Simulation summary

Formula & Symmetry & System & Theory & Remark & Result & lab value \\
\hline
Ge3Si2C & Imm2 & - & PBEsol & - & DOS near E_F (about ±0.2 eV) 0.066 states/eV per atom & - \\
Nb & Im-3m & - & revPBE & - & DOS near E_F (about ±0.2 eV) 1.539 states/eV per atom; mean Fermi speed 5.543 10⁵ m/s & - \\
ZrMoCo6 & Pmm2, no. 25 & - & PBEsol & - & DOS near E_F (about ±0.2 eV) 1.185 states/eV per atom; spin polarization P close to the Fermi level -35.35 %; max. atomic spin moment m_s 0.736 μ_B & - \\
RuPtPdNi & Pmmm, no. 47 & - & PBEsol & - & DOS near E_F (about ±0.2 eV) 1.505 states/eV per atom; mean Fermi speed 2.856 10⁵ m/s & - \\
Ta3Nb2C5 & R-3m, no. 166 & - & LAK & - & DOS near E_F (about ±0.2 eV) 0.310 states/eV per atom & - \\
C15 ZrZn2 & - & at 5 GPa & LDA & - & DOS near E_F (about ±0.2 eV) 1.196 states/eV per atom & - \\
rock-salt AgF & Fm-3m, no. 225 & - & PBE & doubtful & DOS near E_F (about ±0.2 eV) 0.140 states/eV per atom & - \\
In & P63/mmc & started as P63/mmc & PBEsol & doubtful & DOS near E_F (about ±0.2 eV) 0.456 states/eV per atom; mean Fermi speed 10.39 10⁵ m/s & - \\
HfZrWMo3 & R3m, no. 160 & +1.5% biaxial strain in the (0001) plane & r2SCAN & - & DOS near E_F (about ±0.2 eV) 0.473 states/eV per atom & - \\
Mo & Im-3m & - & PW91 & - & DOS near E_F (about ±0.2 eV) 0.641 states/eV per atom; mean Fermi speed 7.708 10⁵ m/s & - \\
TlCuI3 & P63/mmc, no. 194 & - & PBEsol & - & DOS near E_F (about ±0.2 eV) 0.621 states/eV per atom & - \\
SrZrTe6 & - & 2D slab, +0.75% biaxial strain in its plane & PBEsol & - & DOS near E_F (about ±0.2 eV) 0.399 states/eV per atom; energy relative to the unstrained structure 1.647 meV per atom; average in-plane stress (tensile positive) 1.451 N/m & - \\
hcp Ti & - & - & PBEsol & - & DOS near E_F (about ±0.2 eV) 1.016 states/eV per atom & - \\
RuFe & R-3m, no. 166 & - & PBEsol & not the ground state & DOS near E_F (about ±0.2 eV) 1.234 states/eV per atom; mean Fermi speed 3.836 10⁵ m/s; spin polarization P close to the Fermi level -1.10 %; max. atomic spin moment m_s 2.087 μ_B & - \\
AlB2-type NbB2 & - & +1.5% uniaxial strain along [1-100], other dimensions held & SCAN & - & DOS near E_F (about ±0.2 eV) 0.335 states/eV per atom; mean Fermi speed 8.281 10⁵ m/s; energy relative to the unstrained structure 3.966 meV per atom; axial stress under uniaxial loading (tensile positive) 8.846 GPa & - \\
RuNiAl2 & P4/mmm, no. 123 & -0.8% biaxial strain in the (001) plane & PBEsol+SOC & - & DOS near E_F (about ±0.2 eV) 0.356 states/eV per atom; mean Fermi speed 5.232 10⁵ m/s & - \\
AgNO3 & R-3c, no. 167 & - & r2SCAN & - & DOS near E_F (about ±0.2 eV) 1.042 states/eV per atom & - \\
PbSn & I-4m2 & - & RPBE & - & DOS near E_F (about ±0.2 eV) 0.575 states/eV per atom; mean Fermi speed 11.63 10⁵ m/s & - \\
WMo7 & P2/m, no. 10 & - & r2SCAN & - & DOS near E_F (about ±0.2 eV) 0.566 states/eV per atom & - \\
Pt2Pd2GeSi3 & Pm, no. 6 & -1.5% uniaxial strain along [010] & PBEsol & - & DOS near E_F (about ±0.2 eV) 0.282 states/eV per atom; energy relative to the unstrained structure 0.943 meV per atom; axial stress under uniaxial loading (tensile positive) -1.272 GPa & - \\
Ag5NiSn2 & Pmm2, no. 25 & +2% uniaxial strain along [100] & PBE & - & DOS near E_F (about ±0.2 eV) 0.354 states/eV per atom & - \\
bcc Co & - & - & PBEsol & - & DOS near E_F (about ±0.2 eV) 1.466 states/eV per atom; mean Fermi speed 3.224 10⁵ m/s; spin polarization P close to the Fermi level -79.86 %; max. atomic spin moment m_s 1.754 μ_B & Co (Im-3m): ordered moment 1.7 μB (film, for Co) \\
IrCuAl3 & P3m1, no. 156 & -3.6% biaxial strain in the (10-10) plane & LDA (VWN) & - & DOS near E_F (about ±0.2 eV) 0.209 states/eV per atom & - \\
TaTiN2 & Imm2, no. 44 & - & vdW-DF-cx & - & DOS near E_F (about ±0.2 eV) 0.659 states/eV per atom; mean Fermi speed 2.508 10⁵ m/s & - \\